formula, symmetry, case, method, remark, result, measured
Y4Cu4O4Se3S, I4mm, -, r2SCAN+rVV10, -, directional harmonic mean hole mass ⟨1/m_h*⟩⁻¹ 0.710 m_0, -
ZnMg3S4 (zinc magnesium sulfide), "Fmm2, #42", -, SG4, -, directional harmonic mean hole mass ⟨1/m_h*⟩⁻¹ 0.586 m_0, -
V2CdBr6, C2/m, -, r2SCAN+D3(BJ), doubtful, directional harmonic mean hole mass ⟨1/m_h*⟩⁻¹ 5.129 m_0, -
Ac4Cu4O4SeS3, I4mm, -, DFT (r2SCAN), -, directional harmonic mean hole mass ⟨1/m_h*⟩⁻¹ 0.804 m_0, -
Cs3Ag3P2 (cesium silver phosphide), "R-3m, #166", -, DFT-PBEsol, -, directional harmonic mean hole mass ⟨1/m_h*⟩⁻¹ 1.005 m_0; isotropic shear modulus μ (Hill approximation) 8.46 GPa; Young's modulus E in the Hill approximation 22.68 GPa; C11 35.78 GPa; C12 12.18 GPa; C13 19.06 GPa, -
LiGaS2 (lithium gallium sulfide), "I-42d, #122", -, DFT-PBEsol, -, directional harmonic mean hole mass ⟨1/m_h*⟩⁻¹ 0.583 m_0; isotropic shear modulus μ (Hill approximation) 20.47 GPa; Young's modulus E in the Hill approximation 53.72 GPa; C11 66.15 GPa; C12 32.29 GPa; C13 42.51 GPa, -
GaAl3P2As2, "Amm2, #38", -, vdW-DF3-opt2, -, directional harmonic mean hole mass ⟨1/m_h*⟩⁻¹ 0.244 m_0, -
ZrSe2 (zirconium selenide), "R-3m, #166", "2D sheet, 3-layer slab", TASK, -, directional harmonic mean hole mass ⟨1/m_h*⟩⁻¹ 0.229 m_0, -
SrCa2Te3 (strontium calcium telluride), "Immm, #71", -, DFT-PBEsol, -, directional harmonic mean hole mass ⟨1/m_h*⟩⁻¹ 0.315 m_0; isotropic shear modulus μ (Hill approximation) 23.78 GPa; Young's modulus E in the Hill approximation 59.27 GPa; Hill-averaged Poisson ratio 0.246; aggregate compressional wave velocity V_P 3.904 km/s, -
InAl4AsP4, Imm2, -, r2SCAN+D3(BJ), -, directional harmonic mean hole mass ⟨1/m_h*⟩⁻¹ 0.428 m_0, -
Cu2AlGaBr8, C2, -, DFT (LDA), doubtful, directional harmonic mean hole mass ⟨1/m_h*⟩⁻¹ 1.370 m_0, -
CdZn3STe3, "Amm2, #38", -, DFT (LDA), -, directional harmonic mean hole mass ⟨1/m_h*⟩⁻¹ 0.201 m_0, -
AgAlSiTe3Se, "P1, #1", -, DFT-PBEsol, doubtful, directional harmonic mean hole mass ⟨1/m_h*⟩⁻¹ 0.322 m_0, -
Zn3AsPO8, "P1, #1", -, DFT-PBEsol, -, "directional harmonic mean hole mass ⟨1/m_h*⟩⁻¹ 2.091 m_0; median ħω of optical transitions 9.780 eV; E_mix (ref. Zn3P2O8 and Zn3As2O8, both P-1) -2.307 meV per atom; isotropic shear modulus μ (Hill approximation) 37.01 GPa; Young's modulus E in the Hill approximation 96.52 GPa; highest zone-center phonon frequency of the computed cell 1075 1/cm", -
AuHgS, C2/m, -, DFT-PBEsol, -, directional harmonic mean hole mass ⟨1/m_h*⟩⁻¹ 0.202 m_0, -
BaAl2Ti2O8 (barium aluminum titanium oxide), "P-3, #147", -, HSEsol+SOC, doubtful, directional harmonic mean hole mass ⟨1/m_h*⟩⁻¹ 3.680 m_0, -
Ga3SeS2, Cm, -, TM, -, directional harmonic mean hole mass ⟨1/m_h*⟩⁻¹ 0.413 m_0, -
SrLaCuSe3, P21/m, -, SG4, doubtful, directional harmonic mean hole mass ⟨1/m_h*⟩⁻¹ 1.161 m_0, -
Rb5ClI4, Immm, -, DFT (r2SCAN), -, directional harmonic mean hole mass ⟨1/m_h*⟩⁻¹ 1.467 m_0, -
C16N8H48BrCl3, "P1, #1", -, DFT-PBEsol, doubtful, directional harmonic mean hole mass ⟨1/m_h*⟩⁻¹ 2.649 m_0, -
Sn2BO3Br, "P321, #150", -, DFT-PBEsol, -, directional harmonic mean hole mass ⟨1/m_h*⟩⁻¹ 0.976 m_0, -
CrS2 (chromium sulfide), "R3m, #160", -, rVV10, -, directional harmonic mean hole mass ⟨1/m_h*⟩⁻¹ 1.538 m_0, -
SrAu2SnS4 (strontium gold tin sulfide), "I222, #23", -, hybrid DFT (HSE06), -, directional harmonic mean hole mass ⟨1/m_h*⟩⁻¹ 0.688 m_0, -
YSc3Al4O12 (yttrium scandium aluminum oxide), "Pm, #6", -, r2SCAN+D3(BJ)-ATM, -, "directional harmonic mean hole mass ⟨1/m_h*⟩⁻¹ 1.115 m_0; E_mix (ref. ScAlO3 and YAlO3, both Pnma) 13.39 meV per atom", -
LiBa3SrB3N6, "R-3m, #166", -, hybrid DFT (HSE06), -, directional harmonic mean hole mass ⟨1/m_h*⟩⁻¹ 0.755 m_0, -
Sr5N2S2, "C2/m, #12", -, DFT (r2SCAN), -, "directional harmonic mean hole mass ⟨1/m_h*⟩⁻¹ 2.308 m_0; isotropic shear modulus μ (Hill approximation) 26.36 GPa; Young's modulus E in the Hill approximation 67.73 GPa; Hill-averaged Poisson ratio 0.285; aggregate compressional wave velocity V_P 4.760 km/s; speed of sound (shear waves, polycrystal) 2.611 km/s", -
TeSe2, C2, "sheet, 2 layers", r2SCAN+D3(BJ)+SOC, -, directional harmonic mean hole mass ⟨1/m_h*⟩⁻¹ 0.500 m_0, -
CuInSe2, I-42m, -, LDA+U, -, directional harmonic mean hole mass ⟨1/m_h*⟩⁻¹ 1.257 m_0; isotropic shear modulus μ (Hill approximation) 10.88 GPa; Young's modulus E in the Hill approximation 28.76 GPa; C11 42.87 GPa; C12 33.17 GPa; C13 16.12 GPa, "CuInSe2 (I-42d): shear modulus = 21.81 GPa (polycrystal, 295 K, from pulse-echo speeds of sound); CuInSe2 (chalcopyrite, I-42d): hole mass = 0.71 m_e (300 K), Young's modulus = 68.8 GPa (ultrasound)"
Mg2ZnV2O8 (magnesium zinc vanadium oxide), "C2/m, #12", -, DFT-PBEsol, -, "directional harmonic mean hole mass ⟨1/m_h*⟩⁻¹ 1.558 m_0; isotropic shear modulus μ (Hill approximation) 58.85 GPa; Young's modulus E in the Hill approximation 152.2 GPa; highest zone-center phonon frequency of the computed cell 855.7 1/cm; E_mix (ref. Mg3V2O8 and Zn3V2O8, both R-3m) -2.232 meV per atom; Hill-averaged Poisson ratio 0.293", -
Al4SeS3Te2, "Cm, #8", -, DFT-PBEsol, doubtful, directional harmonic mean hole mass ⟨1/m_h*⟩⁻¹ 1.677 m_0, -
SrCa7N4H4, R3m, -, hybrid DFT (HSE06), doubtful, directional harmonic mean hole mass ⟨1/m_h*⟩⁻¹ 2.856 m_0, -
Ta2VO6 (tantalum vanadium oxide), "C2/m, #12", -, DFT (r2SCAN), doubtful, directional harmonic mean hole mass ⟨1/m_h*⟩⁻¹ 6.262 m_0, -